DFT results

compound, space group, system, method, remark, result, observed
AuNiSb, "F4̄3m, No. 216", -, r2SCAN, -, calculated energy band gap 0.00 eV, -
Ba₂CuPdGe₆, "Amm2, No. 38", -, r2SCAN, -, DOS within ~0.2 eV of E_F 0.317 states/eV per atom, -
Sc₂InAlN₄, "P3m1, No. 156", -, RPA@r²SCAN, -, ΔE_f -1.22 eV per atom, -
Li2HgGeS2Se2, C2, -, PBEsol, doubtful, "relative permittivity ε_r (electronic contribution, averaged over directions) 6.828; zero-frequency electronic refractive index (directional average) 2.613", -
ScCu₅S, "P4/mmm, No. 123", -, PBEsol, -, DOS within ~0.2 eV of E_F 0.515 states/eV per atom, -
Al₃B₂P₃As₂, "R3m, No. 160", +1.5% (0001) biaxial strain, PBEsol, -, lowest zone-center optical phonon frequency (negative if imaginary) 63.06 1/cm, -
CuAuIn₄, "P4/mmm, No. 123", -, r²SCAN+rVV10, -, V/N 21.8 Å³/atom, -
Sc₂HfIr₂, "P3̄m1, No. 164", +1.5% strain applied along the [112̄0] axis, PBEsol, -, lowest zone-center optical phonon frequency (negative if imaginary) 118.3 1/cm, -
RbCdInI₆, "P312, No. 149", -, r2SCAN, -, electron effective mass 0.68 m_0, -
ZrOSe, "P4/nmm, No. 129", -, HSE06, -, calculated smallest direct gap 1.393 eV, -
InGa5BSb7, R3m, -, GAM, -, V/N 30.5 Å³/atom, -
half-Heusler ZrIrSb, -, -, LDA, -, bulk modulus 173 GPa, -
RuRh, "Pmmn, No. 59", using the RuPt cell parameters, AM05, -, DOS within ~0.2 eV of E_F 1.112 states/eV per atom; average electron speed at the Fermi level 4.590 10⁵ m/s, -
CaB₂Se₄, "Cccm, No. 66", -, PBEsol, -, electron effective mass 0.49 m_0, -
Ti₆AlInN₂, "Fm3̄m, No. 225", -, r2SCAN, -, density 5.316 g/cm³; mean nearest-neighbour (NN) spacing 2.246 Å; unit-cell parameter a 8.297 Å; average distance between In and its 12 nearest neighbours 2.933 Å; average distance between Al and its 12 nearest neighbours 2.933 Å, -
TiNb₂WN₄, "P3m1, No. 156", -, LDA (VWN), -, DOS within ~0.2 eV of E_F 0.292 states/eV per atom, -
AgCuIn2Te4, I-4, -, OFR2, -, V/N 31.3 Å³/atom, -
Ta4WRu3, I4/mmm, -, HSE06, -, DOS within ~0.2 eV of E_F 0.551 states/eV per atom, -
HfZrVN₃, "P3m1, No. 156", -, PBEsol+DMFT, not the ground state, largest persistent d-electron local moment in the paramagnet 1.758 μB; maximum instantaneous local moment of a d shell 2.324 μB, -
ringwoodite (dimagnesium silicate), -, -1.5% strain applied along the [111] axis, PBEsol+D3(BJ), -, V/N 9.2 Å³/atom, unstrained Mg2SiO4 (Fd-3m): volume 9.36 Å³/atom (diffraction)
WRu₂Zn, "Fm3̄m, No. 225", 7.5 GPa, PBEsol+DMFT, -, largest persistent d-electron local moment in the paramagnet 0.019 μB; maximum instantaneous local moment of a d shell 1.455 μB; effective mass enhancement 1.063, -
La₂PtAgZn₄, "Amm2, No. 38", -, r2SCAN, -, density 8.662 g/cm³; mean nearest-neighbour (NN) spacing 2.726 Å; unit-cell parameter a 7.029 Å; lattice parameter b 4.568 Å; unit-cell parameter c 10.06 Å; average distance from the Ag site to its 9 nearest neighbors 2.850 Å, -
In₂Al₃As₄Sb, "R3m, No. 160", -, SevenNet-l3i5 (machine-learned potential), -, bulk modulus 55 GPa, -
Zr₃Mg₂, "R3̄m, No. 166", using the Ti₃Mg₂ cell parameters, PBEsol, without LO-TO splitting, highest optical phonon frequency at Γ 377 1/cm, -
MnGa2S2O2, C2, -, AM05, not the ground state, magnetic moment 0.71 μB/atom, -
MgHg₂Se₃, "Cm, No. 8", -, WC, -, V/N 28.3 Å³/atom, -
Ta₈NiSi₃, "P422, No. 89", -, r2SCAN, -, density 13.85 g/cm³; mean nearest-neighbour (NN) spacing 2.571 Å; unit-cell parameter a 6.186 Å; unit-cell parameter c 4.983 Å; average distance from the Ni site to its 10 nearest neighbors 2.587 Å, -
MgBi₂O₆, "C2/m, No. 12", -, PBEsol, -, V/N 13.8 Å³/atom, -
InBNP, "Pmc2₁, No. 26", -, r2SCAN, -, V/N 13.8 Å³/atom, -
FeGa, "Pm3̄m, No. 221", -, LDA, -, DOS within ~0.2 eV of E_F 1.147 states/eV per atom; average electron speed at the Fermi level 2.919 10⁵ m/s; spin polarization ratio near the Fermi energy -66.88 %; Hill shear modulus 100.3 GPa; Young's modulus E in the Hill approximation 261.1 GPa; elastic stiffness constant C11 295.5 GPa, -
NiAuBi3, P21/m, -, PBEsol, -, calculated energy band gap 0.00 eV, -
Cs₄AuCuAs₂, "C2/m, No. 12", 8 GPa, PBEsol, doubtful, static k value 14.1, -